Simulation summary

Task: estimate the HSE result for BaSrCa2Bi2O in I4mm (remark: without LO-TO splitting).
Answer: highest Γ-point phonon frequency 304 cm-1

Task: estimate the PET-MAD-S 1.6 (machine-learned potential) result for CaLa₂Zn in P4mm.
Answer: E_f -0.1 eV/atom

Task: estimate the vdW-DF-cx result for phosphorus (P) in R3̄m.
Answer: average volume per atom 23 Å³/atom
Experimentally, P (Cmce) has a volume of 19.03 Å³/atom (293 K, diffraction).

Q: What does evGW0@r2SCAN give for AlSbO4 in Cmcm?
A: The computed energy gap is 4.0 eV.

Q: What does r²SCAN give for BaCa in Pm3̄m?
A: The second-order elastic constant C44 is 10.75 GPa and the Poisson's ratio (Voigt–Reuss–Hill average) is 0.342.

Task: estimate the LDA result for RbSrBiBr₆ in P312.
Answer: average volume per atom 37 Å³/atom

Task: estimate the LDA result for Zr₂Al in I4/mmm.
Answer: near-Fermi-level density of states (DOS, window half-width ≈ 0.2 eV) 0.839 states/eV per atom and avg. Fermi velocity vF 3.863 10⁵ m/s

Task: estimate the GGA-PBEsol result for Mg₂ZnPb₃Se₃Te₃ in P31m.
Answer: shear sound speed (polycrystalline) 1.513 km/s and Debye temperature derived from elastic moduli 162.7 K

Task: estimate the HSE result for Ca2PdRh in Fm-3m.
Answer: compression modulus 65 GPa

Q: What does GGA-PBEsol give for Au₃InSb₂ in I4/mmm?
A: The average volume per atom is 23 Å³/atom.

Q: What does r²SCAN give for AcZn₂VN₄ in I4̄2m?
A: The lowest zone-center optical phonon frequency (negative if imaginary) is 136.3 cm-1, the average ε∞ is 8.105 and the direction-averaged n(0) is 2.847.

Task: estimate the r2SCAN+D3(BJ)-ATM result for LuGe₂TaO₈ in I4̄.
Answer: E_f -2.7 eV/atom

Task: estimate the r²SCAN result for Ti₂TaIr in P4₂/mmc.
Answer: near-Fermi-level density of states (DOS, window half-width ≈ 0.2 eV) 0.968 states/eV per atom

Task: estimate the PET-OMAD-S (machine-learned potential) result for Ta3MoAl2C2 in P3m1 (remark: without LO-TO splitting).
Answer: highest Γ-point phonon frequency 692 cm-1

Task: estimate the MACE-MPA-0+D3(BJ) (machine-learned potential) result for MgCdZn₂S₄ in I4̄2m.
Answer: E_f -1.0 eV/atom

Q: What does optPBE-vdW give for MgPtPd₂ in P4/mmm (-2% (001) biaxial strain)?
A: The average volume per atom is 16 Å³/atom.

Q: What does rVV10 give for 1T-vanadium ditelluride in P3̄m1 (-3% (0001) biaxial strain)?
A: The computed energy gap is 0.0 eV.

Q: What does PET-OMat-S (machine-learned potential) give for In3Al2N5 in R3m?
A: The average lattice thermal conductivity at 300 K is 42.77 W m⁻¹ K⁻¹, the lattice thermal conductivity perpendicular to the c axis at 300 K is 53.08 W m⁻¹ K⁻¹ and the directionally averaged lattice thermal conductivity at 300 K without isotope scattering is 43.05 W m⁻¹ K⁻¹.

Q: What does r²SCAN give for Zr3Ti3Zn2Si in P-62m?
A: The average volume per atom is 18 Å³/atom.

Q: What does r²SCAN give for FrAg3S2 in P-3m1?
A: The εs is 6.

Task: estimate the sX-LDA result for In₄As₂PSb in I4̄ (-1% (001) biaxial strain).
Answer: computed energy gap 0.3 eV

Q: What does r²SCAN give for VWRh₆ in P4/mmm?
A: The basal-plane resistivity due to electron-phonon scattering at 300 K is 11.30 uOhm cm, the c-axis electron-phonon resistivity at 300 K is 11.32 uOhm cm, the λe-ph is 0.313 and the electronic mean free path at T = 300 K is 9.356 nm.

Q: What does GGA-PBEsol give for Na₃TaSeS₃ in Cm?
A: The shear sound speed (polycrystalline) is 1.299 km/s and the Debye temperature derived from elastic moduli is 142.8 K.

Q: What does optPBE-vdW give for Ga5N3P2 in R-3m?
A: The average volume per atom is 13 Å³/atom.

Task: estimate the r²SCAN result for PbBe₃TeSSe₂ in Cm.
Answer: ⟨d⟩ from the Be site to its 4 NNs 2.353 angstrom

Task: estimate the N12 result for CaCuZn in Imma.
Answer: near-Fermi-level density of states (DOS, window half-width ≈ 0.2 eV) 0.589 states/eV per atom

Q: What does r²SCAN give for Li₂LaAlO₄ in I4̄2m (+0.8% (110) biaxial strain)?
A: The cell parameter a is 5.198 angstrom, the lattice parameter c is 6.713 angstrom, the ρ is 4.464 g cm⁻³, the average nearest-neighbour interatomic distance is 1.909 angstrom, the shortest La nearest-neighbour distance is 2.421 angstrom and the first-shell La bond distance (max.) is 2.792 angstrom.

Task: estimate the r2SCAN+rVV10 result for HfReS₂Te₂ in P3m1.
Answer: near-Fermi-level density of states (DOS, window half-width ≈ 0.2 eV) 0.470 states/eV per atom, Voigt–Reuss–Hill shear modulus 17.62 GPa, E_Hill 46.45 GPa, second-order elastic constant C11 112.6 GPa, second-order elastic constant C12 70.94 GPa and second-order elastic constant C13 11.47 GPa

Q: What does LDA give for InSn in Pm3̄m?
A: The average volume per atom is 25 Å³/atom.

Q: What does RPA@r2SCAN give for tantalum diphosphide (TaP₂) in P6/mmm (remark: doubtful: it includes the strain energy of another functional's geometry)?
A: The E_f is 0.3 eV/atom.

Q: What does GGA-PBEsol give for Sc₂GeO₅ in Cmc2₁?
A: The εs is 15.

Task: estimate the PBEsol+D3(BJ)+U result for SmBi₂O₄Cl in P4/mmm (remark: doubtful: the cell isn't fully relaxed).
Answer: computed energy gap 0.0 eV